Task: estimate the r2SCAN result for SbBa3 (Fm-3m) (remark: doubtful).
Answer: mean atomic volume 41.0 Å³/atom

Q: What does HSE06@PBE give for orthorhombic SnSrSe3 (Pnma)?
A: The calculated direct band gap is 0.841 eV.

Task: estimate the r2SCAN result for delta-molybdenum mononitride (P63mc) (remark: doubtful: the average over energy may be far from the value at the Fermi level itself, and can even change the other way).
Answer: DOS near EF (about ±0.4 eV) 0.365 states/eV per atom

Q: What does PBE give for rhombohedral Ti2Hf2CN3 (R-3m) (+4.5% uniaxial strain parallel to [0001])?
A: The mean atomic volume is 11.2 Å³/atom.

Task: estimate the PBE result for rhombohedral ordered AgTa0.5Nb0.5O3 (R3).
Answer: compression modulus 138 GPa

Q: What does MACE-MPA-0 (machine-learned potential) give for In2BSb3 (P-3m1)?
A: The lowest zone-center optical phonon frequency (negative if imaginary) is 11.51 cm^-1.

Task: estimate the HSE06@PBE result for orthorhombic Si2N2O (disilicon dinitride oxide) (Cmc21) (ε_biax = -2.4% in the (001) plane).
Answer: calculated direct band gap 6.911 eV

Q: What does PBEsol give for rhombohedral GaIn6Te6Se (R3m)?
A: The mean atomic volume is 27.9 Å³/atom.

Task: estimate the PET-OMAD-S (machine-learned potential) result for chalcopyrite copper gallium diselenide.
Answer: mean atomic volume 21.5 Å³/atom
As measured, it has a volume of 21.76 Å³/atom (293 K, diffraction).

Task: estimate the MACE-MPA-0 (machine-learned potential) result for rhombohedral ordered Na0.5Li0.5NbO3 (R3).
Answer: mean atomic volume 12.0 Å³/atom

Q: What does PBEsol give for δ′-Al3Li (Pm-3m) (remark: without LO-TO splitting)?
A: The ω_max(Γ) is 372 cm^-1.

Task: estimate the PBEsol result for tetragonal CuAsS2 (P-4m2).
Answer: ΔEf -0.05 eV atom⁻¹

Task: estimate the PBE result for Pb2Pd3Ge (R-3m).
Answer: mean atomic volume 19.7 Å³/atom

Task: estimate the PET-MAD-S 1.6 (machine-learned potential) result for HfTi8 (Amm2) (-1% biaxial strain in the (001) plane).
Answer: mean atomic volume 17.5 Å³/atom

Task: estimate the r2SCAN result for TaN (P63mc).
Answer: mean atomic volume 12.9 Å³/atom
When TaN (P6/mmm) is measured, the volume is 11.28 Å³/atom (diffraction).

Task: estimate the PBE result for tetragonal TiSiO4 (titanium orthosilicate) (I41md) (ε_biax = +0.75% in the (100) plane).
Answer: lattice parameter c 5.789 Å, volumetric mass density 4.096 g/cm³, mean nearest-neighbor separation 1.809 Å, minimum first-shell coordination distance d_min of O 1.754 Å, d_max from O to its first coordination shell 1.999 Å and out-of-plane strain ε⊥ for the (100) orientation -0.351 %

Q: What does Stillinger-Weber (force field) give for Zn6SeSTe4 (C222)?
A: The mean atomic volume is 26.0 Å³/atom.

Q: What does PBEsol give for a sheet of Ge2SSe (+2% biaxial strain in its plane)?
A: The calculated band gap is 1.22 eV.

Q: What does PBEsol give for tetragonal SnZr2HfO8 (I-42m)?
A: The CBM effective mass is 0.72 m_e.

Task: estimate the PBEsol result for orthorhombic Y3GeN3O2 (Fmm2).
Answer: ΔEf -2.00 eV atom⁻¹

Q: What does PBEsol give for tetragonal Rb2FCl (P4/mmm)?
A: The volumetric mass density is 3.141 g/cm³, the mean nearest-neighbor separation is 3.099 Å, the lattice constant a is 4.383 Å, the lattice parameter c is 6.202 Å and the ⟨dNN⟩ (Rb site, 6-fold coordination) is 3.100 Å.

Q: What does PBE give for Cu2Co2N (P4/mmm)?
A: The ΔEf is 0.40 eV atom⁻¹.

Q: What does r2SCAN give for a freestanding sheet of GeGaSbTe4 (remark: doubtful)?
A: The ionization energy is 5.23 eV.

Q: What does PBEsol give for monoclinic HgAg2SiO4 (Pc) (+1.6% uniaxial strain parallel to [010])?
A: The mean atomic volume is 14.0 Å³/atom.

Q: What does PBE+D3(BJ) give for trigonal ordered In0.5Ga0.5Se (P-3m1)?
A: The lowest zone-center optical phonon frequency (negative if imaginary) is 17.80 cm^-1.

Q: What does LAK give for monoclinic LuYSi2O7 (C2)?
A: The calculated direct band gap is 5.218 eV.

Q: What does PBEsol give for a sheet of ZrMo2O8 (+3.2% uniaxial strain in its plane, at right angles to a shortest lattice vector, other dimensions held)?
A: The E_vac − E_CBM is 5.54 eV.

Task: estimate the HSE06@PBE result for a freestanding sheet of ordered H2Mg0.5Cd0.5O2 (isotropic in-plane strain of +2%).
Answer: calculated direct band gap 4.327 eV

Q: What does PBEsol give for monoclinic ordered HfSi0.75Ge0.25 (P2/m) (remark: without LO-TO splitting)?
A: The ω_max(Γ) is 352 cm^-1.

Task: estimate the MACE-MPA-0 (machine-learned potential) result for orthorhombic ordered TiGa0.5Al0.5 (Cmmm).
Answer: ΔEf -0.45 eV atom⁻¹

Q: What does rVV10 give for tetragonal SnTiPb2O6 (P4mm) (-1% uniaxial strain parallel to [110])?
A: The lattice constant a is 3.884 Å, the lattice parameter c is 9.620 Å, the volumetric mass density is 7.745 g/cm³, the mean nearest-neighbor separation is 2.067 Å, the minimum first-shell coordination distance d_min of Sn is 1.971 Å and the d_max from Sn to its first coordination shell is 2.075 Å.

Q: What does PBEsol give for monoclinic Ga5In2As2Sb5 (Cm) (ε_biax = +0.5% in the (100) plane)?
A: The lattice constant a is 18.67 Å, the b-axis length is 4.338 Å, the lattice parameter c is 10.63 Å, the volumetric mass density is 5.554 g/cm³, the mean nearest-neighbor separation is 2.588 Å and the minimum first-shell coordination distance d_min of Ga is 2.481 Å.